Simulation summary

Task: estimate the GGA-PBEsol result for tetragonal Y3CoZn2 (space group P4/mmm).
Answer: net spin moment 0.06 Bohr magnetons per atom

Q: What does AM05 give for orthorhombic MnB4 (space group Pnnm)?
A: The net spin moment is 0.10 Bohr magnetons per atom.

Task: estimate the AM05 result for cubic NiMgAs (space group F-43m) (cell parameters taken from NiZnAs).
Answer: net spin moment 0.00 Bohr magnetons per atom

Task: estimate the HSE result for tetragonal SrFeAlSe4 (space group P4/nbm).
Answer: net spin moment 0.71 Bohr magnetons per atom

Q: What does HSE give for tetragonal Mn2Ga5 (space group P4/mbm) (under biaxial strain of -4.5% in the (001) plane)?
A: The net spin moment is 0.86 Bohr magnetons per atom.
Experiment gives unstrained Mn2Ga5 (P4/mbm) a saturation moment per atom of 0.3871 μB (magnetisation measurement).

Task: estimate the HSE result for tetragonal VBBiO (space group P4/nmm).
Answer: net spin moment 0.48 Bohr magnetons per atom

Q: What does N12 give for IrCuO4 (space group Cmmm)?
A: The net spin moment is 0.09 Bohr magnetons per atom.

Q: What does r2SCAN+rVV10 give for tetragonal VOF (space group P4_12_12)?
A: The net spin moment is 0.67 Bohr magnetons per atom.

Task: estimate the TPSS result for AlB2-type CrB2.
Answer: net spin moment 0.46 Bohr magnetons per atom

Q: What does r2SCAN+rVV10 give for rhombohedral CdCr2VO6 (space group R3)?
A: The net spin moment is 0.70 Bohr magnetons per atom.

Q: What does r²SCAN give for orthorhombic Co2Ni3Al4 (space group Pmmm)?
A: The net spin moment is 0.51 Bohr magnetons per atom.

Q: What does GGA-PBEsol give for tetragonal FeCo3 (space group P4/mmm) (cell parameters taken from FeRu3)?
A: The net spin moment is 1.09 Bohr magnetons per atom.

Task: estimate the GGA-PBEsol result for Mn4Pd8MgZnBi2 (space group C2/m).
Answer: net spin moment 1.08 Bohr magnetons per atom

Task: estimate the GGA-PBEsol result for tetragonal MnFe4Ni15 (space group P4/mmm).
Answer: net spin moment 1.19 Bohr magnetons per atom

Task: estimate the LDA result for tetragonal NiFe (space group P4_2/mmc) (Pmmm initial structure).
Answer: net spin moment 1.58 Bohr magnetons per atom
When Fe0.5Ni0.5 (alloy, Fm-3m) is measured, the saturation moment per atom is 1.56 μB (single crystal, 300 K, disordered, volume magnetization).

Q: What does LDA give for tetragonal CoNi (space group P4/nmm)?
A: The net spin moment is 1.09 Bohr magnetons per atom.
In the lab, Co0.5Ni0.5 (alloy, fcc, Fm-3m) shows a saturation moment per atom of 1.173 μB (298 K).

Task: estimate the HSE06+D3 result for monoclinic C6H14Cl4CoSb2 (space group P2_1/c).
Answer: net spin moment 0.11 Bohr magnetons per atom

Q: What does LDA (VWN) give for bcc Fe (space group Im-3m) (+3% biaxial strain in the (110) plane, other dimensions held)?
A: The net spin moment is 2.16 Bohr magnetons per atom.
Experimentally, unstrained Fe (Im-3m) has a saturation moment per atom of 2.22 μB (from saturation magnetisation).

Task: estimate the r2SCAN+SOC result for cubic Sr2UNiO6 (space group Fm-3m).
Answer: net spin moment 0.20 Bohr magnetons per atom

Q: What does GGA-PBEsol give for hexagonal LaFe2Sn (space group P6_3/mmc)?
A: The net spin moment is 0.82 Bohr magnetons per atom.

Task: estimate the LDA result for VMn2Ge (space group P4/mmm) (+2.4% biaxial strain in the (100) plane, other dimensions held).
Answer: net spin moment 0.22 Bohr magnetons per atom

Task: estimate the GGA-PBEsol result for tetragonal CaCrRh2 (space group P4/mmm).
Answer: net spin moment 0.50 Bohr magnetons per atom

Task: estimate the TASK result for trigonal VSn2Pt2Te10 (space group P-3m1).
Answer: net spin moment 0.12 Bohr magnetons per atom

Task: estimate the BEEF-vdW result for orthorhombic MnFeCo3Ni3 (space group Cccm) (under biaxial strain of +2% in the (001) plane).
Answer: net spin moment 1.58 Bohr magnetons per atom

Task: estimate the SCAN+rVV10 result for tetragonal CuFePb (space group P4/nmm).
Answer: net spin moment 0.89 Bohr magnetons per atom

Q: What does LAK give for monoclinic CoNi5 (space group P2/m) (under biaxial strain of +1.5% in the (100) plane)?
A: The net spin moment is 0.94 Bohr magnetons per atom.

Task: estimate the r²SCAN result for tetragonal Ir2CoAl2 (space group I4/mmm).
Answer: net spin moment 0.61 Bohr magnetons per atom

Q: What does WC give for tetragonal Fe3Co4Ga (space group P4/mmm)?
A: The net spin moment is 1.76 Bohr magnetons per atom.

Task: estimate the HSE result for tetragonal Sr3TiFe2O9 (space group P4/mmm) (+1.6% [110] uniaxial strain, lateral dimensions fixed).
Answer: net spin moment 0.53 Bohr magnetons per atom

Q: What does GGA-PBEsol give for L21 Ni2MnGa?
A: The net spin moment is 1.00 Bohr magnetons per atom.
Experimentally, Ni2MnGa (Fm-3m) has a saturation moment per atom of 1.04 μB.

Q: What does GGA-PBEsol give for MnIr4Al5 (space group P4/mmm) (on the lattice of MnCo4Al5)?
A: The net spin moment is 0.12 Bohr magnetons per atom.

Task: estimate the PBEsol+U result for monoclinic K6Fe2O5 (space group Cm) (+1.6% [001] uniaxial strain, lateral dimensions fixed).
Answer: net spin moment 0.00 Bohr magnetons per atom